Computed values

InZn<sub>2</sub>N (P6<sub>3</sub>/mmc) by rMS-RPBEl => calculated energy band gap 0.00 eV
Cu<sub>2</sub>MgSe<sub>2</sub> (P-3m1) by HSE06 => mass density 5.705 g cm⁻³, average nearest-neighbor distance 2.519 Å, lattice constant a 3.970 Å, c-axis lattice parameter 6.596 Å, mean distance between the magnesium site and the 6 closest atoms 2.750 Å
Y<sub>2</sub>SSe<sub>2</sub> (R-3m) by HSE06+D3 => calculated energy band gap 2.53 eV
InB3N2As2 (Amm2) by PBEsol => mass density 4.549 g cm⁻³, average nearest-neighbor distance 1.700 Å, lattice constant a 2.763 Å, unit-cell edge length b 9.245 Å, c-axis lattice parameter 9.291 Å, average first-shell bond length around the N site 1.859 Å
hcp Ag (P63/mmc), +2% biaxial strain in the (11-20) plane by HSEsol => mean atomic volume 17.2 Å³/atom [observed: unstrained Ag (P63/mmc): volume = 17.81 Å³/atom (diffraction)]
Ru<sub>2</sub>C (Pnnm), lattice fixed to that of Co<sub>2</sub>C by AM05 => near-Fermi-level density of states (DOS, window half-width ≈ 0.2 eV) 0.811 states/eV per atom
AlAg<sub>8</sub> (I4/mmm), -1.5% equibiaxial strain in (110) by HISS => mean atomic volume 17.2 Å³/atom
AlNi (R-3m) by PBEsol+SOC => near-Fermi-level density of states (DOS, window half-width ≈ 0.2 eV) 0.402 states/eV per atom
L12 Pt3Ag (Pm-3m), +1% uniaxial strain along [110] by MN12-L (remark: doubtful) => near-Fermi-level density of states (DOS, window half-width ≈ 0.2 eV) 0.865 states/eV per atom
MnPdLaGe<sub>2</sub> (I-4m2) by r2SCAN (remark: without LO-TO splitting) => highest optical phonon frequency at Γ 224 cm-1
Mo<sub>3</sub>TiSi<sub>2</sub>C<sub>6</sub> (P3m1), -1.5% uniaxial strain parallel to [0001] by HISS+SOC => near-Fermi-level density of states (DOS, window half-width ≈ 0.4 eV) 0.281 states/eV per atom, E<sub>strain</sub> 2.950 meV atom⁻¹, stress along the uniaxial loading direction (positive for tension) -5.433 GPa
GaAgW (P4/nmm) by PET-MAD-S 1.6 (machine-learned potential) => elastic stiffness coefficient c<sub>44</sub> 60.82 GPa, Hill-averaged Poisson ratio 0.320, longitudinal sound velocity v<sub>l</sub> (polycrystalline) 4.051 km s⁻¹, transverse sound velocity v<sub>t</sub> of the polycrystalline aggregate 2.083 km s⁻¹, Debye temperature derived from elastic moduli 275.3 K